{"formula": "BaNiGe", "sg": "Pnma", "xc": "DFT (PBE)", "atomic volume [Å³/atom]": 25.6, "measured": "volume = 25.03 Å³/atom (293 K, diffraction)"}
{"formula": "Na2CdSnSe4", "sg": "Pc", "xc": "r2SCAN+rVV10", "atomic volume [Å³/atom]": 30.3}
{"formula": "CeCoSiH", "sg": "P4/nmm", "xc": "DFT (r2SCAN)", "atomic volume [Å³/atom]": 14.5}
{"formula": "PdRuF8", "sg": "Imm2", "xc": "DFT (PBE)", "atomic volume [Å³/atom]": 14.4}